Formula	Symmetry	Functional	Remark	Result	experiment
tetragonal Ta₅Si₃	-	MACE-MPA-0 (a learned potential that was trained on PBE), at its own relaxed structure and not DFT's	-	formation energy from the elements -0.62 eV/atom	formation enthalpy = -334.7 kJ/mol (tetragonal, 298 K)
Ni2Si	Pnma	vdW-DF-cx	-	average volume per atom 10.7 Å3/atom	volume = 10.92 Å³/atom (diffraction)
paraelectric SbSI	Pnma	DFT-PBEsol	-	average volume per atom 29.0 Å3/atom	volume = 29.73 Å³/atom (diffraction)
Gd₃Ga₅O₁₂ garnet	-	r2SCAN+D3	-	bulk modulus B0 177 GPa	bulk modulus = 173.02 GPa (garnet, single crystal, 293 K, Hill average of single-crystal constants, adiabatic, ultrasonic pulse)
KYbSiS₄	P2₁	RPBE	-	computed minimum direct band gap 0.08 eV	-
kesterite-type Cu₂ZnSnS₄	-	HSE06+D3	-	average volume per atom 19.4 Å3/atom	volume = 20.02 Å³/atom (293 K, diffraction)
BaTiSi₃O₉	P6̄c2	LAK	-	shear modulus (isotropic average) 63.6 GPa; polycrystalline Young's modulus E 163 GPa; Poisson's ratio (polycrystalline average) 0.280; elastic constant C11 201 GPa; elastic constant C12 71.7 GPa; elastic constant C13 85.6 GPa	-
bowieite (Rh₂S₃)	-	DFT (r2SCAN)	-	cohesive energy per atom 4.57 eV/atom	cohesive energy = 4.61 eV per atom
ilmenite NiTiO3	R-3	HSE06+D3	D3 may have made this false; of the electrons alone, at long wavelengths	refractive index n 2.26; Δn 0.145	-
Tl₂Te	C2/c	DFT (r2SCAN)	-	cohesive energy per atom 2.51 eV/atom	cohesive energy = 2.22 eV per atom (heats of formation)
FeGe(OH)₆	P1	vdW-DF3-opt2	-	spin moment at the Fe site 3.41 μ_B	-
defect chalcopyrite ZnGa₂S₄	I4̄	AM05	-	computed bandgap energy 2.40 eV	-
BaTi₅O₁₁	P2₁/c	HSEsol	-	lattice parameter along the a axis 7.464 Å; b-axis lattice constant 13.938 Å; c-axis lattice parameter 9.844 Å; crystallographic angle β 130.25 deg	-
LiFePO₄	Pnma	rev-vdW-DF2	in its own antiferromagnetic order	magnetic moment 0.00 Bohr magnetons per atom	saturation moment per atom = 0.6286 μB (orthorhombic olivine, single crystal, in a saturating field, 5 K, pulsed-field magnetization)
rhombohedral BiI₃	-	DFT-PBEsol	-	average volume per atom 43.2 Å3/atom	volume = 42.23 Å³/atom (diffraction)
Ti3GeC2	P63/mmc	PBE+D3	-	average volume per atom 12.0 Å3/atom	-
C14 TiCr₂	P6₃/mmc	DFT (r2SCAN)	-	average volume per atom 13.2 Å3/atom	volume = 14.05 Å³/atom (diffraction)
inverse spinel NiFe2O4	Imma	optB88-vdW	the same as without the splitting, since it is a metal in optB88-vdW	ω_max(Γ) with LO-TO splitting 608 cm⁻¹	-
rock-salt CoO	Fm3̄m	r2SCAN+D4	in its own antiferromagnetic order	magnetic moment 0.00 Bohr magnetons per atom	-
Cu2ZnSiS4	Pmn21	DFT (r2SCAN)	-	average volume per atom 17.9 Å3/atom	volume = 18.26 Å³/atom (296 K, diffraction)
NaIn(TeO3)2	Pbca	LAK	-	computed minimum direct band gap 3.66 eV	-
A15 Ti₃Ir	-	DFT-PBEsol	-	formation energy from the elements -0.58 eV/atom	-
bütschliite K₂Ca(CO₃)₂	-	revTPSS	-	average volume per atom 14.1 Å3/atom	volume = 13.80 Å³/atom (diffraction)
orthorhombic CrAs	-	HSE06+D3	-	shear modulus (isotropic average) 72.0 GPa; polycrystalline Young's modulus E 179 GPa; Poisson's ratio (polycrystalline average) 0.239; elastic constant C11 195 GPa; elastic constant C12 86.4 GPa; elastic constant C13 78.3 GPa	-
Ni₂TiIn	Fm3̄m	LAK	in its own antiferromagnetic order	magnetic moment 0.00 Bohr magnetons per atom	-
NiO	Fm3̄m	BLYP	-	zone-center transverse-optic mode frequency ωTO 302 cm⁻¹	zone-centre TO phonon = 400 cm⁻¹ (298 K, green NiO, infrared)
AlB2-type TiB₂	-	revPBE	-	lattice parameter along the a axis 3.045 Å; c-axis lattice parameter 3.241 Å	a = 3.03, c = 3.229 Å (hexagonal)
orthorhombic K₃SbS₄	-	PBE0	-	lattice parameter along the a axis 10.820 Å; b-axis lattice constant 11.474 Å; c-axis lattice parameter 7.768 Å	a = 10.731, b = 11.279, c = 7.709 Å (powder, 295 K, synchrotron X-ray diffraction, on the paper's own axes)
HfGeO₄	I4₁/a	hybrid DFT (HSE06)	-	lattice parameter along the a axis 4.852 Å; c-axis lattice parameter 10.508 Å	a = 4.862, c = 10.497 Å
Ti₂AlC MAX phase	-	r2SCAN+D4	-	lattice parameter along the a axis 3.048 Å; c-axis lattice parameter 13.680 Å	a = 3.056, c = 13.623 Å
hexagonal close-packed Zn	-	MS2	-	compressional wave velocity vp 4.40 km/s; transverse speed of sound 2.47 km/s; Debye temperature 327 K	longitudinal speed of sound = 4.21 km/s (298 K), transverse speed of sound = 2440 m/s (rolled), Debye temperature = 327 K (compiled low-temperature limit)
Cr₃B₄	Immm	vdW-DF2	-	lattice parameter along the a axis 2.961 Å; b-axis lattice constant 2.985 Å; c-axis lattice parameter 13.136 Å	a = 2.952, b = 2.986, c = 13.02 Å (diffraction, on the paper's own axes)